First-principles data

L11 CuNi [R-3m] by r²SCAN → density of states within about 0.2 eV of the Fermi level 0.791 states/eV per atom, mean Fermi velocity 4.006 10⁵ m/s, spin polarisation near the Fermi level -53.14 %, largest spin moment on one atom 0.457 μB
triclinic YSc5WO12 [P1], biaxially strained by +1% in the (001) plane by HSE → computed smallest direct gap 4.764 eV
Nb4CSb2P [P-3m1] by r²SCAN → density 7.830 g/cm³, mean distance to the nearest neighbour 2.482 Å, lattice constant a 3.518 Å, lattice constant c 13.02 Å, mean distance from the Nb site to its 3 nearest neighbours 2.345 Å
tetragonal IrRh2Zn [I-4m2] by r²SCAN → resistivity times mean free path, ρλ (in the basal plane) 9.426 10⁻¹⁶ Ω m², resistivity times mean free path, ρλ (along c) 13.61 10⁻¹⁶ Ω m²
monoclinic BeCu2BrCl3 [Cm] by HSE → computed band gap 3.85 eV
monoclinic ordered GaTa0.5Nb0.5O4 [Cm] by r²SCAN (remark: doubtful) → electron effective mass 1.80 electron masses
monoclinic ordered AgIn0.5Ga0.5F3 [C2/m] by GGA-PBEsol → formation energy -1.78 eV per atom
NaBaTa2O6 [P4/mmm] by LDA → computed band gap 0.00 eV
tetragonal Sr2Ca2Sb2S [I4/mmm] by PET-OMat-S (machine-learned potential) → bulk modulus 37 GPa
orthorhombic Cd2HgS3 [Imm2] by GGA-PBEsol → volume 25.0 Å³ per atom
tetragonal CaPtAsN [P4/nmm] by HSE03 → volume 17.0 Å³ per atom
orthorhombic copper(I) oxide [Cmcm] by WC (remark: doubtful: it includes the strain energy of another functional's geometry) → energy relative to the Pn-3m structure 95.95 meV/atom
rhombohedral CdHg2Cu2Te5 [R3m] by r²SCAN (remark: without LO-TO splitting) → highest zone-center phonon 165 cm⁻¹
Mg2CuGaSe4 [I-42m], on the lattice of Mg2CuGaS4 by HSE → computed band gap 2.89 eV
tetragonal Ga3B4P7 [I-4m2], -3% biaxial (100) strain at constant perpendicular cell length by GGA-PBEsol (remark: without LO-TO splitting) → highest zone-center phonon 739 cm⁻¹
orthorhombic In2Al2P3Bi [Amm2] by GGA-PBEsol (remark: doubtful: the gap is so narrow that the bands may be crossed or inverted) → computed smallest direct gap 0.027 eV
cubic ZrV3C4 [Pm-3m], in the TaV3C4 lattice by r²SCAN → lowest optical phonon at the zone centre (negative if imaginary) 193.6 cm⁻¹
cubic ordered Ga0.25Al0.75N [P-43m], 5 GPa by GGA-PBEsol → lowest optical phonon at the zone centre (negative if imaginary) 243.3 cm⁻¹, mean lattice thermal conductivity at 300 K 133.9 W/(m K), mean lattice thermal conductivity at 300 K with a single isotope of each element 141.1 W/(m K)
SrRuO4F [C2/m], on the lattice of CaRuO4F by GGA-PBEsol (remark: without LO-TO splitting) → highest zone-center phonon 939 cm⁻¹
tetragonal silicon disulfide [I-42d], biaxially strained by +1.6% in the (001) plane by r²SCAN → lattice constant a 5.633 Å, lattice constant c 8.551 Å, density 2.257 g/cm³, mean distance to the nearest neighbour 2.137 Å, shortest distance from S to its first shell of neighbours 2.137 Å, longest distance from S to its first shell of neighbours 2.137 Å; vs lab value: unstrained SiS2 (I-42d): a = 5.42, c = 8.718 Å (X-ray diffraction); unstrained SiS2 (Ibam): density = 2020 kg/m³, or 2.02 g/cm³ (298 K)
monoclinic NbMnTe4 [P2/m] by rVV10 → volume 28.0 Å³ per atom
hexagonal VNbC2 [P-6m2], in the TaNbC2 lattice by r²SCAN → mean distance to the nearest neighbour 2.136 Å, mean distance from the V site to its 5 nearest neighbours 2.166 Å
tetragonal TiRh4Al3 [I4/mmm] by MACE-MPA-0 (machine-learned potential) → lowest optical phonon at the zone centre (negative if imaginary) 111.5 cm⁻¹
Hf4InGeN2 [P-6m2] by BEEF-vdW → volume 16.2 Å³ per atom
monoclinic YScO4 [Cm] by r2SCAN+D3(BJ)-ATM (remark: doubtful) → hole mass (harmonic mean over directions) 1.942 m_e
rhombohedral ordered PbSe0.5Te0.5 [R-3m], biaxially strained by +3% in the (0001) plane by optB88-vdW → computed band gap 0.45 eV; vs lab value: unstrained PbSe0.5Te0.5 (alloy, Fm-3m): band gap = 0.3 eV (300 K, optical gap)
tetragonal TiRh2NiB [P4/mmm] by HSE → density of states within about 0.2 eV of the Fermi level 0.149 states/eV per atom, spin polarisation near the Fermi level 78.05 %, shear modulus (Hill average) 77.97 GPa, Young's modulus (Hill average) 207.3 GPa, elastic constant C11 333.8 GPa, elastic constant C12 160.4 GPa
C16 Zr2Ni [I4/mcm] by HSE → formation energy -0.28 eV per atom; vs lab value: formation enthalpy = -93.61 kJ/mol, or -0.3234 eV/atom (298 K, direct synthesis calorimetry)
cubic ZrMoZn4 [F-43m] by rMS-RPBEl → formation energy -0.20 eV per atom
NiZrF6 [Fm-3m], -1.5% biaxial strain in the (001) plane by AM05 → largest spin moment on one atom 1.696 μB, energy relative to the unstrained cell 5.711 meV/atom, mean in-plane stress, positive in tension -3.927 GPa
orthorhombic BaLaAgS3 [Cmcm] by MACE-MPA-0 (machine-learned potential) → volume 26.7 Å³ per atom
trigonal LiRuF6 [P312], +3% biaxial (11-20) strain at constant perpendicular cell length by GGA-PBEsol (remark: without LO-TO splitting) → highest zone-center phonon 634 cm⁻¹